Sn2ZnCdAs4 [#82], Al dopant on a Zn site (Al(Zn)), site fraction 1/5; r2SCAN meta-GGA; lattice constant a: 6.004 Å; unit cell dimension c: 11.99 Å; mean distance between the dopant and its 4 nearest neighbours: 2.489 Å; change in cell volume per atom: 0.904 %
ZrSn3S4Se4 [Cm], Al substituting for Sn (next to 2 S and 4 Se), 1 in 6; DFT (PBEsol); theoretical occupied-unoccupied gap: 0.000 eV
Pd5Ge (110) [#12], 13.3 Å slab; SOGGA (remark: doubtful: it includes the strain energy of another functional's geometry); surface energy γ: 1.7 J/m²
Cu2GeSe3 (100) [#36], 11.7 Å slab; DFT (PBEsol); E_vac − E_VBM: 4.7 eV
In2TlAu3Ba [#6]; r2SCAN meta-GGA; average DOS within approximately ±0.4 eV of the Fermi level: 0.371 states/eV per atom; E_mix (ref. BaAu3In3 and BaAu3Tl3, both Pmmn): 2.135 meV per atom; Poisson's ratio from the Hill-averaged bulk and shear moduli: 0.340; polycrystalline longitudinal sound velocity: 2.855 km s⁻¹; aggregate shear-wave velocity V_S: 1.405 km s⁻¹; Θ_D (elastic): 160.7 K
AgZr2Se4 [#141], Sb dopant on an Ag site (Sb(Ag)), site fraction 1/4; r2SCAN meta-GGA; lattice constant a: 7.997 Å; unit cell dimension c: 11.25 Å; mean distance between the dopant and its 4 nearest neighbours: 2.729 Å; change in cell volume per atom: 1.999 %
Cr6ZrGe6 [#191]; r2SCAN meta-GGA; average DOS within approximately ±0.4 eV of the Fermi level: 0.726 states/eV per atom
InSb3Se2Te4 [#6]; PET-OMAD-S+D3(BJ) (machine-learned potential); bulk elastic modulus: 50 GPa
AgMnBr3 [C2/m], neutral Br vacancy (site 2 of 2), 30-atom cell; DD-r²SCANH; theoretical maximum bandgap in the neighbourhood of the Fermi energy: 2.067 eV; theoretical occupied-unoccupied gap: 1.270 eV; net magnetic moment of the simulation cell (spin only): 29 μ_B; largest local magnetic moment (spin contribution): 4.577 μ_B
PtHf3S8 [#10], two-dimensional structure, 2-layer slab; TASK; average electron effective mass: 0.65 m₀
Zn5Ag4, thin (100)-oriented layer, around 8 Å thick, {110} surface in the parent cubic setting; DFT (PBEsol); electron work function: 4.2 eV
TiHf2CN2 [#164], Sn dopant on a Hf site (Sn(Hf)), site fraction 1/8; rSCAN (remark: doubtful: it includes the strain energy of another functional's geometry); ΔE_sub: 6.5 eV
NbZrSb [#62], neutral Nb vacancy (V(Nb)), 24-atom host supercell, chemical potentials taken from the elemental phases; HSE06 hybrid DFT (remark: doubtful: it includes the strain energy of another functional's geometry); formation enthalpy: 1.6 eV
Sn4Cu9AgPd2 [#6]; DFT (PBEsol); average DOS within approximately ±0.4 eV of the Fermi level: 0.299 states/eV per atom
Al2In3NP4 [#8], neutral interstitial H (H(i)), periodic cell with 30 atoms; r²SCAN+D3(BJ); net magnetic moment of the simulation cell (spin only): 1 μ_B; largest local magnetic moment (spin contribution): 0.092 μ_B
1T-NbSe2 [P-3m1]; DFT-LDA; average DOS within approximately ±0.4 eV of the Fermi level: 0.558 states/eV per atom
AlSc2YC [#123], neutral Y vacancy (V(Y)), 30-atom host supercell, chemical potentials taken from the elemental phases; DFT (PBEsol); formation enthalpy: 4.7 eV
PtCaP (110) [#26], 7.7 Å slab; r²SCAN+D3(BJ); surface energy γ: 1.6 J/m²
Cd2HgZn2S5 [Cm], (010) surface, 7.9 Å film; DFT-LDA; E_vac − E_VBM: 6.0 eV
AlRhFeHf (110) [#216], 6.5 Å slab; HSE06 hybrid DFT; net magnetic moment μ: 0.4 Bohr magnetons per atom
PdHfSi (010) [#11], 7.8 Å slab; HSE06 hybrid DFT (remark: doubtful: it includes the strain energy of another functional's geometry); surface energy γ: 2.4 J/m²
Sn3SiSe6O2 [#21]; SCAN+rVV10 (remark: doubtful: it includes the strain energy of another functional's geometry); formation energy per atom: -0.5 eV atom⁻¹
tetragonal perovskite ZrSrO3; WC (remark: doubtful: it includes the strain energy of another functional's geometry); formation energy per atom: -3.4 eV atom⁻¹ [experimental value: ZrSrO3 (orthorhombic perovskite, Pnma): formation enthalpy -3.664 eV/atom (powder, 298.15 K, emf third-law analysis combined with binary oxide data)]
TiHfGe2O8 [#44], neutral Ge vacancy (V(Ge)) (site 1 of 2), periodic cell with 24 atoms; r²SCAN+D3(BJ)-ATM; net magnetic moment of the simulation cell (spin only): 1.956 μ_B; largest local magnetic moment (spin contribution): 0.615 μ_B